Computed values

[hybrid DFT (HSE06)] Na₄MgSi₂Se₆ (C2, monoclinic): computed least direct gap = 3.77 eV [experimental value: band gap = 2.85 eV (UV-vis-NIR diffuse reflectance)]